{"formula": "SnC2O6", "sg": "C222", "xc": "GGA-PBEsol", "E_f [eV/atom]": -0.89}
{"formula": "Ru₂Pt₂GeSi₃", "sg": "Pm", "xc": "GGA-PBE", "E_f [eV/atom]": -0.59}
{"formula": "tetragonal Ru₂Si₃", "case": "+1.5% biaxial strain parallel to (001)", "xc": "GGA-PBEsol", "V/N [Å^3/atom]": 13.9, "experiment": "unstrained Ru2Si3 (P-4c2): volume 13.47 Å³/atom (diffraction)"}
{"formula": "AuCa₂N", "sg": "Fm-3m", "case": "P = 2.5 GPa", "xc": "AM05", "remark": "doubtful: the gap is so narrow that the bands may be inverted", "directionally averaged hole effective mass (harmonic mean) [m_0]": 0.232}
{"formula": "PtSb", "sg": "P6₃/mmc", "case": "constrained to the PtBi lattice", "xc": "r²SCAN", "calculated bandgap [eV]": 0.00, "experiment": "unstrained PtSb (B8_1, P63/mmc): band gap 0 eV (a metal, no gap)"}
{"formula": "Cu₄SbAs", "sg": "P4mm", "case": "+1% [100] uniaxial strain", "xc": "PET-OMAD-S (machine-learned potential)", "V/N [Å^3/atom]": 14.9}
{"formula": "MoWO₄", "sg": "Cm", "case": "P = 1.5 GPa", "xc": "PBE+D3(BJ)", "a [Å]": 9.888, "b lattice parameter [Å]": 2.819, "lattice parameter c [Å]": 4.884, "mass per unit volume [g/cc]": 8.502, "⟨dNN⟩ [Å]": 2.033, "shortest bond length from Mo to its first coordination sphere [Å]": 2.042}
{"formula": "hexagonal diamond Si", "sg": "P63/mmc", "xc": "GW (G0W0@PBE)", "calculated bandgap [eV]": 0.95, "experiment": "band gap 1.2 eV (4-layer polytype, optical transmission)"}
{"formula": "Al₃Ga", "sg": "Cmmm", "xc": "GGA-PBEsol", "softest optical mode frequency at q = 0 (negative if unstable) [cm⁻¹]": 82.88}
{"formula": "MgZnO2", "sg": "Cm", "xc": "SevenNet-l3i5 (machine-learned potential)", "E_f [eV/atom]": -2.04}
{"formula": "Cu₄CoO₅", "sg": "P3m1", "xc": "PET-OMat-S (machine-learned potential)", "V/N [Å^3/atom]": 11.7}
{"formula": "Sn₃HfO₈", "sg": "P-4m2", "case": "P = 8 GPa", "xc": "GGA-PBE", "relative volume variation [%]": -4.811}
{"formula": "FeCuBC", "sg": "Amm2", "xc": "r²SCAN", "remark": "not the ground state", "magnetization M [μ_B/atom]": 0.49}
{"formula": "α-SnS", "sg": "Pnma", "xc": "r²SCAN", "calculated minimum vertical band gap [eV]": 1.290, "experiment": "smallest direct gap 1.3 eV (orthorhombic, approximate)"}
{"formula": "L21 GaMnNi₂", "case": "-0.5% biaxial strain parallel to (001)", "xc": "GGA-PBE", "magnetization M [μ_B/atom]": 1.02, "experiment": "unstrained GaMnNi2 (Fm-3m): saturation moment per atom 1.05 μB"}
{"formula": "FeRu", "sg": "P4/mmm", "case": "-0.5% uniaxial strain along [100]", "xc": "PW91+SOC", "remark": "doubtful", "electronic density of states near the Fermi level (within about 0.2 eV) [states/eV per atom]": 1.341, "mean Fermi velocity ⟨vF⟩ [10⁵ m/s]": 4.426}
{"formula": "cubic ZrBaO₃", "sg": "Pm-3m", "case": "+2% (110) biaxial strain, out-of-plane dimension fixed", "xc": "GGA-PBEsol", "⟨dNN⟩ [Å]": 2.290, "shortest bond length from Zr to its first coordination sphere [Å]": 2.116, "maximum distance from Zr to its first-shell neighbors [Å]": 2.137}
{"formula": "GeSi₂O₆", "sg": "C2", "case": "-0.8% [001] uniaxial strain", "xc": "rigid-ion Morse (force field)", "V/N [Å^3/atom]": 13.7}
{"formula": "Sn₂CuPt", "sg": "P-3m1", "case": "+2% biaxial strain parallel to (0001)", "xc": "r²SCAN+rVV10", "electronic density of states near the Fermi level (within about 0.2 eV) [states/eV per atom]": 0.345, "mean Fermi velocity ⟨vF⟩ [10⁵ m/s]": 9.745}
{"formula": "half-Heusler PdScSb", "case": "+2.25% (110) biaxial strain, out-of-plane dimension fixed", "xc": "GW (G0W0@PBE)", "calculated bandgap [eV]": 0.33, "experiment": "unstrained PdScSb (F-43m): band gap 0.23 eV"}
{"formula": "TaAs", "sg": "I4₁md", "xc": "MACE-MPA-0 (machine-learned potential)", "C44 [GPa]": 137.6}
{"formula": "Pd₂KAs₂", "sg": "P4/mmm", "xc": "GGA-PBE", "remark": "without LO-TO splitting", "highest phonon wavenumber at q = 0 (without LO–TO splitting) [cm⁻¹]": 203}
{"formula": "Cu₆Pt", "sg": "R-3m", "case": "-2% biaxial strain parallel to (0001)", "xc": "PET-OMat-S (machine-learned potential)", "V/N [Å^3/atom]": 12.3}
{"formula": "Al₃InMg₂O₈", "sg": "R-3m", "case": "-4.5% biaxial strain parallel to (10-10)", "xc": "SevenNet-l3i5 (machine-learned potential)", "V/N [Å^3/atom]": 10.1}